Computed values

1. Ir<sub>5</sub>MnZr<sub>2</sub>B<sub>2</sub> [P4/mbm]: DFT (r2SCAN) calculated bandgap energy 0.0 eV
2. W<sub>2</sub>Ti<sub>2</sub>Pb<sub>3</sub>O<sub>13</sub> [Fmm2]: hybrid DFT (HSE06) calculated direct band gap 2.26 eV, calculated E<sub>g</sub>^SOC 1.75 eV
3. alpha′-tetraphosphorus triselenide: DD-r2SCANH with spin-orbit coupling calculated bandgap energy 3.1 eV
4. CsVO3 [Pbcm]: DFT (r2SCAN) enthalpy of formation -2.6 eV atom⁻¹
5. strontium manganese trioxide [R-3m]: hybrid DFT (HSE06) calculated bandgap energy 3.7 eV; vs experimental value: SrMnO3 (4H hexagonal perovskite, P63/mmc): band gap = 2.5 eV (film, UV-Vis transmission)
6. AlTi<sub>2</sub>C MAX phase [P6<sub>3</sub>/mmc]: DFT (r2SCAN) V/N 14 Å³/atom
7. Zn<sub>2</sub>CdPd<sub>3</sub>IrLi [Cmme]: DFT (r2SCAN) V/N 14 Å³/atom
8. AlLiSi<sub>2</sub>As<sub>4</sub> [I-4]: DFT (r2SCAN) mass density 3.75 g/cm3, energy above the convex hull of competing phases 18 meV/atom, cohesive energy of the solid 3.61 eV atom⁻¹
9. AlBe<sub>2</sub>GeSiN<sub>5</sub> [Cc], B-for-Si substitution (B<sub>Si</sub>): the study of a defect (r2SCAN, against HSE06's band edges, with one trapped carrier's self-interaction removed) E<sub>form</sub> (mid-gap Fermi level, growth conditions favoring the defect) 0.69 eV
10. NiPrSb [F-43m], (310) surface, no spin: r2SCAN+rVV10 specific surface energy 1.4 J/m^2
11. PtGeTe [Pca2<sub>1</sub>]: the study of doping limits (r2SCAN+rVV10, against HSE06's band edges) p-type doping limit above the VBM -0.39 eV, n-type doping limit below the conduction band minimum -0.70 eV
12. Y<sub>3</sub>Ba<sub>2</sub>Te<sub>6</sub> [C2/m], (010) surface: r2SCAN+rVV10 work function Φ 3.5 eV